At the MACE-MPA-0 (machine-learned potential) level, NbW3CN3 [Amm2] shows an E_f of -0.36 eV per atom. At the GFN1-xTB (tight binding) level, tetragonal ordered AlP₀.₇₅As₀.₂₅ [#121] (remark: without LO-TO splitting) shows a maximum zone-center phonon frequency (no LO-TO splitting) of 392 cm^-1. According to DFT-r2SCAN, rhombohedral Pb₄SnTe₅ [#166] has an average volume per atom of 34.4 Å³/atom. According to DFT-PBEsol, orthorhombic FeAl [#74] ((001) plane strained biaxially by +1%) has an average volume per atom of 12.4 Å³/atom. In the lab, unstrained FeAl (Pm-3m) shows a volume of 12.32 Å³/atom (diffraction). According to DFT-HSE06, tetragonal ZrIr₂Li [#123] (in the ZrIr₂Zn lattice) has a theoretical band-gap energy of 0.00 eV. At the MACE-MPA-0 (machine-learned potential) level, rhombohedral Zr₂VFe₃ [#166] (pressurized to 16 GPa) shows an average volume per atom of 13.8 Å³/atom. At the WC level, TiNi2Al3 [P4/mmm] shows a DOS near EF (about ±0.2 eV) of 0.561 states/eV per atom. According to DFT-r2SCAN, tetragonal Y₂SbTe [#123] (in the In₂SbTe lattice) has a resistivity ρ at 300 K of 22.5 μΩ·cm. At the CHGNet 0.3.0 (machine-learned potential) level, tetragonal W₈Hg [#139] (uniaxially strained by +3.6% along [001]) shows an average volume per atom of 16.6 Å³/atom. According to DFT-PBEsol, MgZnSc4O8 [R3m] has a Hill shear modulus of 67.48 GPa, a Young's modulus (Voigt–Reuss–Hill average) of 177.7 GPa, a second-order elastic constant C11 of 277.5 GPa, a second-order elastic constant C12 of 119.9 GPa and a second-order elastic constant C13 of 104.8 GPa. According to DFT (LDA), hexagonal GaBNAs [#187] (remark: doubtful: the gap is so narrow that the bands may be inverted) has a CBM effective mass of 0.10 m_0. According to r2SCAN+D4, hexagonal BI₃ [#176] has an average volume per atom of 39.6 Å³/atom. As measured, it has a volume of 38.48 Å³/atom (diffraction).